First-principles data

Within r²SCAN+rVV10, the molybdenum tin telluride MoSnTe4 in P3m1 is found to have a volume of 29.2 Å³ per atom.
Within DFT (r2SCAN), ZrHf7Si8 in Pmmm (at 16 GPa) is found to have a density of states within about 0.4 eV of the Fermi level of 0.389 states/eV per atom.
ReO3-type AlF3 (-0.75% (111) biaxial strain) was studied in DFT (PBEsol), where its lowest optical phonon at the zone centre (negative if imaginary) equals 208.1 cm⁻¹, its mean electronic relative permittivity equals 1.915, its long-wavelength refractive index (mean over directions) equals 1.384 and its birefringence (extraordinary less ordinary index) equals 0.003. When unstrained AlF3 (R-3c) is measured, the refractive index is 1.376.
intermetallic PdCo3 in Pm-3m was studied in DFT (PBEsol), where its density of states within about 0.2 eV of the Fermi level equals 1.134 states/eV per atom, its mean Fermi velocity equals 3.204 10⁵ m/s, its spin polarisation near the Fermi level equals -73.52 %, its shear modulus (Hill average) equals 108.4 GPa, its Young's modulus (Hill average) equals 279.3 GPa and its elastic constant C11 equals 309.1 GPa.
Within MACE-MPA-0 (machine-learned potential), SiGe in P3m1 (+2% biaxial strain in the (0001) plane) (remark: without LO-TO splitting) is found to have a highest zone-center phonon of 395 cm⁻¹. When Si0.5Ge0.5 (diamond-type random alloy, Fd-3m) is measured, the highest zone-centre phonon is 490 cm⁻¹ (film, 300 K, Raman scattering).
the barium bismuth tantalum selenide Ba2BiTaSe6 in Fm-3m was studied in DFT (PBE), where its formation energy equals -1.01 eV per atom.
Within DFT (PBE), a two-dimensional crystal of Ge2SbScSe5 (remark: doubtful) is found to have an electron affinity of 4.05 eV.
the lead hafnium titanium oxide Pb2HfTiO6 in P4/mmm was studied in DFT (PBE), where its volume equals 13.6 Å³ per atom.
GeSc3SbSe7 in P3m1 was studied in LDA (VWN), where its calculated band gap equals 0.41 eV.
Within HSE06@PBE, the magnesium zinc oxide Mg3Zn5O8 in Imm2 is found to have a calculated smallest direct gap of 3.320 eV.
the titanium niobium aluminum carbide TiNbAlC in P-3m1 (uniaxially strained by +1.2% along [0001]) was studied in PET-OMAD-S (machine-learned potential), where its energy relative to the unstrained cell equals 1.317 meV/atom and its uniaxial stress, positive in tension equals 2.623 GPa.
the titanium tantalum silicide Ti3TaSi4 in Pmmm (-3.6% uniaxial deformation along [001], cell otherwise fixed) was studied in MACE-MPA-0 (machine-learned potential), where its energy relative to the unstrained cell equals 16.82 meV/atom and its uniaxial stress, positive in tension equals -10.51 GPa.
Within DFT (LDA), In2ClI in Amm2 is found to have a formation energy of -0.81 eV per atom.
Al4AsSb3 in R3m was studied in DFT (r2SCAN) (remark: without LO-TO splitting), where its highest zone-center phonon equals 359 cm⁻¹.
KGdGeS4 in P21 was studied in PBE+U, where its volume equals 26.7 Å³ per atom.
the cesium lanthanum sulfide CsLaS2 in R-3m (+1.5% shear, axes [0001] and [1-100]) was studied in PBE+D3, where its calculated band gap equals 2.51 eV.
B2NAs in P-4m2 was studied in PW91, where its formation energy equals -0.06 eV per atom.
A two-dimensional crystal of Bi2Sb4Se6Te3 (biaxial in-plane strain ε = -2.4%) was studied in DFT (PBE), where its mean distance to the nearest neighbour equals 2.873 Å, its height between the outermost atoms equals 7.454 Å, its shortest distance from Te to its first shell of neighbours equals 3.164 Å and its longest distance from Te to its first shell of neighbours equals 3.230 Å.
Mg4STe3 in P-4m2 (-0.75% (001) biaxial strain) was studied in DFT (PBE), where its calculated smallest direct gap equals 2.050 eV.
Within PBE+D3(BJ), Mo4SSe7 in P3m1 (+0.5% (0001) biaxial strain) is found to have a hole mass (harmonic mean over directions) of 1.024 m_e, an energy relative to the unstrained cell of 0.557 meV/atom and a mean in-plane stress, positive in tension of 1.107 GPa.
Within PET-OMAD-S+D3(BJ) (machine-learned potential), Ga2AlP3 in P3m1 (on the lattice of Ga2AlAs3) is found to have a shear modulus (Hill average) of 42.06 GPa, a Young's modulus (Hill average) of 98.79 GPa, an elastic constant C11 of 113.3 GPa, an elastic constant C12 of 23.02 GPa, an elastic constant C13 of 15.60 GPa and an elastic constant C33 of 120.3 GPa.
intermetallic HfNbTa2Mo4 in P4/mmm was studied in DFT (r2SCAN), where its volume equals 17.0 Å³ per atom.
Within PET-OMat-S (machine-learned potential), the hafnium tungsten nitride HfW2N3 in P2/m is found to have a volume of 10.7 Å³ per atom.
Ge3Sn3N8 in P-6 was studied in DFT (PBEsol) (remark: doubtful), where its hole mass (harmonic mean over directions) equals 1.759 m_e.